Computed values

Compound & Symmetry & System & Functional & Volume [Å³/atom] & experiment \\
\hline
AlBiO$_{3}$ & R$\bar{3}$, No. 148 & - & HSE06+D3(BJ) & 13.6 & - \\
AlB$_{7}$N$_{8}$ & P3m1, No. 156 & -1% biaxial strain parallel to (0001) & DFT-PBEsol & 6.3 & - \\
Hf3Sn2SSe9 & P3m1 & - & rVV10 & 26.1 & - \\
Sn5Se7 & C2/m & - & SOGGA11 & 25.3 & - \\
Ag$_{2}$Cd$_{2}$P$_{4}$Sr$_{3}$ & P$\bar{3}$m1, No. 164 & - & PET-OMat-S (machine-learned potential) & 24.1 & - \\
BeMg3S4 & I-42m & - & MACE-MPA-0 (machine-learned potential) & 20.7 & - \\
AlYZr$_{2}$ & P4/mmm, No. 123 & - & optPBE-vdW & 22.8 & - \\
BaPBiO6 & P312 & - & r²SCAN0+SOC & 14.3 & - \\
InAl5P4Bi2 & P3m1 & - & DFT (r2SCAN) & 24.6 & - \\
Mg$_{4}$SiSn & P4/mmm, No. 123 & - & DFT-PBEsol & 23.3 & - \\
C$_{2}$ClFLa$_{2}$P$_{4}$ & Pm, No. 6 & - & HISS+SOC & 22.0 & - \\
Al$_{5}$Si & P$\bar{6}$2m, No. 189 & - & PET-MAD-S 1.6 (machine-learned potential) & 15.6 & - \\
AlInPSb & Pmm2, No. 25 & at a pressure of 3 GPa & PET-OMat-S (machine-learned potential) & 26.6 & - \\
Pb$_{2}$Si$_{3}$ & C2/m, No. 12 & - & PET-OMat-S (machine-learned potential) & 27.7 & - \\
TiW$_{3}$ & C2/m, No. 12 & - & hybrid DFT (HSE06) & 15.8 & - \\
B$_{3}$InP$_{4}$ & P$\bar{4}$m2, No. 115 & - & GFN1-xTB (tight binding) & 15.0 & - \\
TiRh2Cu & P4/mmm & - & vdW-DF3-opt1 & 13.3 & - \\
GaIn$_{2}$N$_{4}$Sc & I4/mmm, No. 139 & at a pressure of 8 GPa & DFT-PBEsol & 11.1 & - \\
AgScSe2 & R-3m & - & DFT-PBEsol & 25.5 & - \\
fluorite-type CoSi2 & Fm-3m & +2% biaxial strain in the (110) plane & DFT (LDA) & 12.6 & unstrained CoSi2 (Fm-3m): volume = 12.87 Å³/atom (diffraction) \\
AgRbSe & P6$_{3}$/mmc, No. 194 & - & hybrid DFT (HSE06) & 30.4 & - \\
Ag$_{2}$Al$_{2}$Se$_{3}$Te & C2, No. 5 & -2% biaxial strain parallel to (001) & DFT-PBEsol & 25.0 & - \\
Al5N2As3 & R3m & - & DFT-PBEsol & 17.3 & - \\
LuO$_{6}$SbZr & P312, No. 149 & - & vdW-DF2 & 13.9 & - \\